DFT results

Crystal  Space group  Case  Theory  Remark  Result  experimental value
MnFe2  C2/m  -2.25% uniaxial strain along [100]  vdW-DF-cx  doubtful  net spin moment 0.00 μB per atom  -
PbZnSeTe  No. 156  -  DFT-r2SCAN  -  heat of formation -0.50 eV per atom  -
Sr2RuNbO6  No. 123  -1.6% equibiaxial strain in (110)  DFT-PBE  -  (110) out-of-plane strain 1.313 %  -
NbCl2Br2  No. 8  -  DFT-PBE  -  calculated band gap 0.88 eV  -
Na2Sr2CS  No. 174  -  SevenNet-l3i5+D3(BJ) (machine-learned potential)  -  lowest zone-centre optic mode frequency (negative when imaginary) 76.78 cm^-1  -
Mn2HgTe3  No. 119  NM calculation  DFT-PBEsol  -  mean atomic volume 26.4 Å3/atom  -
In2AlAs3  No. 119  -  DFT-r2SCAN  -  lowest zone-centre optic mode frequency (negative when imaginary) 55.15 cm^-1  -
CdSn2O3  No. 12  -1.2% strain applied along the [010] axis  DFT-PBE  -  mean atomic volume 18.5 Å3/atom  -
AlSbO3  No. 221  -  DFT-HSE06  -  calculated minimum direct band gap 1.959 eV  -
Ti2CSi  No. 166  -  RPBE  -  DOS near EF (about ±0.2 eV) 0.509 states/eV per atom; average band velocity magnitude at EF 3.874 10⁵ m/s  -
AgCuAl2  No. 47  -  DFT-PBEsol  -  lowest zone-centre optic mode frequency (negative when imaginary) 79.08 cm^-1  -
AgIn2  No. 160  +0.75% strain applied along the [11-20] axis  DFT-PBE  doubtful: the cells may differ in a second way, such as a distortion that only some of them made, so their differences needn't come from the stated change  mean atomic volume 23.9 Å3/atom  unstrained AgIn2 (I4/mcm): volume 22.17 Å³/atom (diffraction)
Ge2SSe  No. 31  -  GW (G0W0@PBE)  -  calculated minimum direct band gap 1.592 eV  Ge2SSe (alloy, Pnma): smallest direct gap 1.38 eV (polarised absorption and photoreflectance)
CsRbPb2Br6  P4/mmm  -  PBE+D3(BJ)  doubtful: it includes the strain energy of another functional's geometry  heat of formation -1.47 eV per atom  -
FeCo2PtNi4  No. 115  -  EAM (force field)  -  lowest zone-centre optic mode frequency (negative when imaginary) 116.0 cm^-1  -
TiMoN  I-4m2  -  DFT-r2SCAN  -  a-axis length 4.246 angstrom; c lattice constant 7.942 angstrom; ρ 7.323 g cm⁻³; mean NN distance 2.093 angstrom; shortest Mo–X distance (X in the first shell) 2.093 angstrom; maximum distance from Mo to its first-shell neighbors 2.125 angstrom  -